SrMnIn3 (Pm-3m), +2% uniaxial strain along [001] by MACE-MPA-0+D3(BJ) (machine-learned potential) -> volume 26.6 Å³ per atom
F<sub>5</sub>I (Cmc2<sub>1</sub>, #36), external pressure of 2 GPa by rev-vdW-DF2 -> volume 14.5 Å³ per atom [expt.: F5I (C2/c) at ambient pressure: volume 15.91 Å³/atom (diffraction)]
IrSe2 (P42/mnm) by DFT-PBEsol -> volume 20.4 Å³ per atom [expt.: IrSe2 (Pnma): volume 19.35 Å³/atom (diffraction)]
IrNi<sub>5</sub>TaW (Amm2, #38) by SG4 -> volume 12.3 Å³ per atom
Xe (P63/mmc) by rVV10 (remark: doubtful: two programs disagree under rVV10) -> volume 54.5 Å³ per atom
Al<sub>2</sub>STe<sub>2</sub> (Imm2, #44) by DFT-HSE06 -> volume 29.7 Å³ per atom
AlIr<sub>2</sub>Zn (Fm-3m, #225) by GAM -> volume 13.7 Å³ per atom
Mg6CuGa2 (P-62m) by MS1 -> volume 19.3 Å³ per atom
InTe (Fm-3m) by DFT-PBEsol -> volume 28.9 Å³ per atom [expt.: volume 29.22 Å³/atom (diffraction)]
C9H14F6N2O4 (P21) by rVV10 -> volume 9.3 Å³ per atom
CsCu<sub>2</sub>P (I4<sub>1</sub>/amd, #141) by DFT-HSE06 -> volume 30.8 Å³ per atom
C<sub>2</sub>La<sub>2</sub>Mn (I4/mmm, #139) by DFT-PBEsol -> volume 18.5 Å³ per atom
Cd<sub>5</sub>Hg<sub>2</sub>Te<sub>7</sub> (R3m, #160), (0001) plane strained biaxially by +3% by DFT-PBEsol -> volume 35.5 Å³ per atom
CrSbZr (Pnma, #62), +1.6% axial strain in the [010] direction by SevenNet-l3i5 (machine-learned potential) -> volume 19.3 Å³ per atom
Mn<sub>3</sub>NbZn<sub>8</sub> (P3m1, #156), external pressure of 5 GPa by DFT-r2SCAN -> volume 13.9 Å³ per atom
MgO<sub>3</sub>Zn<sub>2</sub> (I-4m2, #119), (110) plane strained biaxially by +2% by DFT-PBEsol -> volume 11.9 Å³ per atom
Mo<sub>5</sub>Ta<sub>3</sub> (Imm2, #44), external pressure of 8 GPa by MACE-MPA-0 (machine-learned potential) -> volume 16.1 Å³ per atom
Bi2AlS4I (C2/m) by DFT-PBEsol -> volume 25.4 Å³ per atom
AlCuTe<sub>4</sub>Zn<sub>2</sub> (Aem2, #39) by DFT-r2SCAN -> volume 28.0 Å³ per atom
Hf<sub>3</sub>Pt<sub>6</sub>Ti (Amm2, #38) by SG4 -> volume 16.8 Å³ per atom
CaTaNO2 (I4/mcm) by GAM -> volume 12.5 Å³ per atom
Au<sub>2</sub>CrPd<sub>9</sub> (I4/mmm, #139), I4/mmm configuration, 56% heteroatomic pairs by DFT-PBEsol -> volume 14.9 Å³ per atom
Na<sub>3</sub>Te<sub>4</sub>V (R3m, #160), external pressure of 4.5 GPa by MACE-MPA-0+D3(BJ) (machine-learned potential) -> volume 24.7 Å³ per atom
CTe<sub>2</sub> (Pbcn, #60), external pressure of 2 GPa by DFT (LDA) -> volume 26.0 Å³ per atom
Mg<sub>3</sub>STe<sub>2</sub> (Imm2, #44) by DFT-r2SCAN -> volume 29.5 Å³ per atom
GeRu<sub>3</sub>Si<sub>2</sub>Ti<sub>3</sub> (P-62m, #189) by SevenNet-0 (machine-learned potential) -> volume 14.8 Å³ per atom
Ag<sub>5</sub>AlPd<sub>3</sub> (Imm2, #44), (010) plane strained biaxially by -1.2% by DFT-PBEsol -> volume 15.5 Å³ per atom
CS<sub>2</sub> (Pnma, #62) by r2SCAN+D3(BJ) -> volume 26.0 Å³ per atom
N-Nb2O5 (C2/m) by DFT-HSE06 -> volume 14.0 Å³ per atom [expt.: Nb2O5 (C2/c): volume 11.91 Å³/atom (diffraction)]
AcBiCd<sub>2</sub>O<sub>6</sub> (R3, #146), (0001) plane strained biaxially by -1.2% by DFT-r2SCAN -> volume 15.2 Å³ per atom
Br<sub>3</sub>La (P6<sub>3</sub>/mmc, #194) by SevenNet-0 (machine-learned potential) -> volume 29.4 Å³ per atom [expt.: Br3La (P63/m): volume 30.98 Å³/atom (diffraction)]
Br<sub>2</sub>GaI (C2/m, #12) by r2SCAN+D3(BJ) -> volume 30.4 Å³ per atom